Simulation summary

PBEsol gives MgScAlO4 (space group R3m) an average volume per atom of 10.8 A^3/atom.
vdW-DF-C09 predicts that Ni3In2Bi2 (space group C2/m, monoclinic) has an average volume per atom of 19.1 A^3/atom.
PBE predicts that Li8SrCaB4O12 (space group P2/m) has an average volume per atom of 10.6 A^3/atom.
GFN1-xTB (tight binding) predicts that In2Ga3AlP6 (space group Cm, monoclinic) has an average volume per atom of 23.2 A^3/atom.
LDA gives ZrSeTe (space group P3m1, trigonal) an average volume per atom of 26.3 A^3/atom.
r2SCAN gives ZnSiN2 (space group P21/c) an average volume per atom of 10.8 A^3/atom.
GFN1-xTB (tight binding) gives ordered Bi2Te1.5Se1.5 (space group R-3m, rhombohedral) an average volume per atom of 28.2 A^3/atom.
PBEsol predicts that MnCo (space group P-6m2, hexagonal) has an average volume per atom of 10.0 A^3/atom.
Stillinger-Weber (force field) gives Cd2TeSe (space group P-4m2) an average volume per atom of 30.7 A^3/atom.
GFN1-xTB (tight binding) predicts that AlGa3N4 (space group P3m1) has an average volume per atom of 12.8 A^3/atom.
PBEsol predicts that MgScGaO4 (space group R3m, rhombohedral) has an average volume per atom of 11.2 A^3/atom.
PBEsol gives CaTlScN2 (space group R3m, rhombohedral) an average volume per atom of 15.5 A^3/atom.
SevenNet-l3i5 (machine-learned potential) gives RuNiSi2 (space group P21, monoclinic) an average volume per atom of 12.4 A^3/atom.
PBE gives Mo2Fe (space group Fmmm, orthorhombic) an average volume per atom of 14.4 A^3/atom.
PBEsol predicts that SnScInSe4 (space group F222, orthorhombic) has an average volume per atom of 25.2 A^3/atom.
PBEsol predicts that wurtzite GaP (space group P63mc) has an average volume per atom of 20.1 A^3/atom. In experiments on GaP (F-43m), the volume is 20.24 Å³/atom (diffraction).
PBEsol gives CoMnN2 (space group R3m) an average volume per atom of 9.3 A^3/atom.
PET-OMAD-S (machine-learned potential) predicts that GeSi2 (space group I-4m2, tetragonal) has an average volume per atom of 20.8 A^3/atom.
PBE gives Rb2PtC2 (space group P-3m1, trigonal) an average volume per atom of 27.2 A^3/atom. When Rb2PtC2 (P-3m1) is measured, the volume is 26.08 Å³/atom (diffraction).
PET-MAD-S 1.6+D3(BJ) (machine-learned potential) predicts that ordered Sc0.5In0.375Al0.125N (space group Cm, monoclinic) has an average volume per atom of 11.3 A^3/atom.
MACE-MPA-0 (machine-learned potential) gives Nb2AsP (space group Imm2) an average volume per atom of 16.5 A^3/atom.
GFN1-xTB (tight binding) gives Si3GeSn2 (space group Imm2) an average volume per atom of 25.5 A^3/atom.
PBE+D3(BJ) gives α-titanium(III) bromide an average volume per atom of 26.5 A^3/atom. In the lab, it shows a volume of 28.21 Å³/atom (diffraction).
PBEsol gives CsAuBr3 perovskite (space group I4/mmm, tetragonal) an average volume per atom of 32.7 A^3/atom.
MACE-MPA-0 (machine-learned potential) predicts that LiCd3 (space group Pm-3m, cubic) has an average volume per atom of 20.6 A^3/atom.
SevenNet-l3i5 (machine-learned potential) gives Mg2Zn3CdO6 (space group Cm, monoclinic) an average volume per atom of 13.1 A^3/atom.
PBE+D3(BJ) gives Ta2Mo2O11 (space group R-3m, rhombohedral) an average volume per atom of 15.7 A^3/atom.
SevenNet-0 (machine-learned potential) predicts that ThCr2Si2-type BaNi2As2 has an average volume per atom of 20.4 A^3/atom.
PET-OMat-S+D3(BJ) (machine-learned potential) gives diantimony trisulfide (space group C2/m, monoclinic) an average volume per atom of 23.9 A^3/atom. Experiment gives Sb2S3 (Pnma) a volume of 24.37 Å³/atom (diffraction).
PBEsol gives Ca2SeO (space group P4/mmm, tetragonal) an average volume per atom of 20.2 A^3/atom.
PBE gives Sn2SiGe3 (space group P3m1, trigonal) an average volume per atom of 27.2 A^3/atom.
MACE-MPA-0 (machine-learned potential) gives Ni2Cu3 (space group C2/m, monoclinic) an average volume per atom of 11.5 A^3/atom.